Simulation summary

Calculations on the sodium oxide NaO₃ (P2₁) (+0.5% [001] uniaxial strain) with DFT-HSE06 (remark: doubtful: it relaxed to a cell whose proportions differ from the given one's by over 8%) yield a volume of 13.6 Å³ per atom. When unstrained NaO3 (Imm2) is measured, the volume is 13.33 Å³/atom (diffraction).

Calculations on intermetallic Co₃CuAl₄ (P4/mmm) with DFT-r2SCAN yield a volume of 11.6 Å³ per atom.

Calculations on MgOBr (C2/m) with r²SCAN+D3(BJ) yield a volume of 17.3 Å³ per atom.

Calculations on the scandium carbide Sc₂C (Fd3̄m) with DFT-r2SCAN yield a volume of 17.8 Å³ per atom.

With r²SCAN+D4, we obtain for InGaNAs (R3m) a volume of 18.9 Å³ per atom.

Calculations on Mg2Cd4Se5Te (P3m1) with vdW-DF yield a volume of 31.1 Å³ per atom.

With AM05, we obtain for the barium silicide BaSi₂ (P6/mmm) a volume of 24.3 Å³ per atom. Measurements on it find a volume of 26.87 Å³/atom (diffraction).

With PET-MAD-S 1.6+D3(BJ) (machine-learned potential), we obtain for GaAl2As3 (I-4m2) (at 1 GPa) a volume of 22.2 Å³ per atom.